With DFT-PBEsol, we obtain for a neutral missing Pt atom (VPt) in monoclinic PtSn2S3Se3 [Cm, no. 8] (36 atoms per supercell, pure elements as reference) (remark: doubtful: it includes the strain energy of another functional's geometry) a formation energy of 4.8 eV. Calculations on the α-LiSiNO(100) surface (13.1 Å thin film) with HSE06@PBE yield an ionization potential of 7.0 eV. With DFT-r2SCAN, we obtain for the tetragonal VTiCN(110) surface [P4/mmm, no. 123] (10.4 Å thin film) a surface energy of 1.5 J/m2. Calculations on a sheet of GeSb2Se2Te2 [R3m] (1 layer) with AM05 yield a theoretical smallest direct gap of 0.792 eV. With DFT-PBEsol, we obtain for a 2D sheet of GeS an electron affinity of 3.4 eV. With vdW-DF-cx, we obtain for orthorhombic barium zirconium telluride BaZrTe6 [Amm2, no. 38] a density of states within about 0.2 eV of the Fermi level of 0.390 states/eV per atom. With DFT-PBEsol, we obtain for a neutral missing O atom (VO) (site 2 of 3) in triclinic sodium tin oxide Na4SnO3 [P1, no. 1] (32 atoms per supercell) a theoretical widest gap near the Fermi level of 1.167 eV and a theoretical gap between filled and empty levels of 0.484 eV. Calculations on the orthorhombic MgLiN(001) surface (5.0 Å thin film) with DFT-PBEsol yield a mean distance to the nearest neighbour of 1.967 Å, a distance between the film's outermost nuclei of 4.222 Å and a shortest distance between two atoms of 1.846 Å. Calculations on TiHf2NbO8 [C2/m] with DFT-PBEsol (remark: doubtful) yield a density of states within about 0.4 eV of the Fermi level of 0.342 states/eV per atom. With DFT-PBEsol, we obtain for Au replacing Li (AuLi) (next to 5 As and 4 Fe) in orthorhombic Fe4Li4PAs3 [Amm2, no. 38] (doped with 12.5% gold) a lattice constant a of 3.717 Å, a lattice constant b of 7.433 Å, a lattice constant c of 12.04 Å, a mean distance from the doped site to its 9 nearest neighbours of 2.779 Å and a change in volume per atom of 0.382 %. Calculations on the bcc Ta(110) surface (11.7 Å thin film) with PW91 (remark: doubtful: it includes the strain energy of another functional's geometry) yield a surface energy of 2.3 J/m2. Measurements on Ta (Im-3m) find a mean surface energy of 2.5 J/m² (solid at melting point). Calculations on In5GaAl4P10 [Pm] with MACE-MPA-0+D3(BJ) (machine-learned potential) yield a longitudinal speed of sound in a polycrystal of 5.841 km/s, a transverse speed of sound in a polycrystal of 3.056 km/s and an elastic Debye temperature of 358.3 K. Calculations on tetragonal Ag4BrClI2 [I4mm, no. 107] with DFT-HSE06 yield a theoretical band gap of 2.2 eV. Calculations on Ti replacing Sc (TiSc) in MgZn2-type Ru2Sc (doped with 25% titanium) with DFT-r2SCAN (remark: doubtful: the average over energy may be far from the value at the Fermi level itself, and can even change the other way) yield a density of states within about 0.4 eV of the Fermi level of 1.005 states/eV per atom. With vdW-DF-C09, we obtain for Si replacing As (SiAs) in rhombohedral Ga2NAs [R3m, no. 160] (1 of 7 replaced) a density of states within about 0.4 eV of the Fermi level of 0.158 states/eV per atom. Calculations on As replacing Te (AsTe) in trigonal Ga3InTeSe3 [P3m1, no. 156] (1 of 4 replaced) with PBE+D3(BJ) (remark: doubtful: the moment doesn't fit the electron count, so bands are partly filled on this k-mesh) yield a net spin moment of the cell of 0.556 μB and a largest spin moment on one atom of 0.110 μB. With DFT-HSE06, we obtain for the NaCl-type SnSe(110) surface (10.6 Å thin film) a theoretical band gap of 0.0 eV. In experiments on bulk SnSe (Pnma), the band gap is 0.9 eV (indirect). With SevenNet-l3i5 (machine-learned potential), we obtain for the tetragonal lithium copper phosphide LiCu2P2(100) surface [I4/mmm, no. 139] (5.8 Å thin film) a surface energy of 0.6 J/m2. Calculations on a neutral missing Na atom (VNa) in rhombohedral sodium bismuth sulfide NaBiS2 [R-3m, no. 166] (28 atoms per supercell, pure elements as reference) with DFT (LDA) (remark: doubtful: it includes the strain energy of another functional's geometry) yield a formation energy of 3.3 eV. With DFT (LDA), we obtain for the (110) facet of cubic NbTaMo2 intermetallic [Fm-3m, no. 225] (9.0 Å thin film) a density of states within about 0.2 eV of the Fermi level of 0.928 states/eV per atom. With DFT-PBEsol, we obtain for a neutral missing Si atom (VSi) in orthorhombic platinum silicide Pt2Si [Fmmm, no. 69] (biaxially strained by +1.2% in the (110) plane, cell of 24 atoms) a mean outward shift of the defect site's first shell of neighbours of -0.035 Å and a largest shift of a host atom of 0.035 Å. Calculations on a neutral missing C atom (VC) (site 1 of 6) in trigonal GeSi5C6 [P3m1, no. 156] (48 atoms per supercell, pure elements as reference) with DFT-r2SCAN yield a formation energy of 3.0 eV. With DFT-PBE, we obtain for the (010) facet of orthorhombic NbW intermetallic [Cmmm, no. 65] (9.1 Å thin film) a surface energy of 2.6 J/m2. Calculations on the ullmannite-type NiSbSe(001) surface (12.1 Å thin film) with DFT-PBEsol yield a density of states within about 0.2 eV of the Fermi level of 0.465 states/eV per atom. With MACE-MPA-0 (machine-learned potential), we obtain for Fe3Ag [Pm-3m] a volume of 13 Å³/atom. Calculations on the tetragonal zirconium oxide ZrO2(100) surface [P42/nmc, no. 137] (7.2 Å thin film) with DFT-HSE06 yield an electron affinity of 1.8 eV. Experimentally, ZrO2 (phase not stated) has an electron affinity of 2.5 eV. Calculations on Ni2HgPb [P-6m2] with DFT-PBE yield a volume of 18 Å³/atom. With RPBE, we obtain for the B2 RuAl(110) surface [Pm-3m, no. 221] (6.4 Å thin film) a work function of 4.7 eV. Calculations on a sheet of 2H-WS2 [P63/mmc] (5 layers) with DFT (LDA) yield an ionization potential of 5.4 eV. When WS2 (R3m) is measured, the ionisation energy is 5.74 eV (film, 1 layer). With rSCAN, we obtain for the zinc-blende SiGe(110) surface (5.9 Å slab, dangling bonds saturated with H) a theoretical smallest direct gap of 1.774 eV. Calculations on Cl replacing Te (ClTe) (next to 2 Bi and 1 Sb) in a sheet of BiSbTe3 (1 of 12 replaced) with PET-OMat-S (machine-learned potential) yield a substitution energy of -0.8 eV. With DFT-PBEsol, we obtain for rhombohedral scandium indium zirconium nitride ScInZr2N4 [R3m, no. 160] a density of states within about 0.4 eV of the Fermi level of 0.175 states/eV per atom.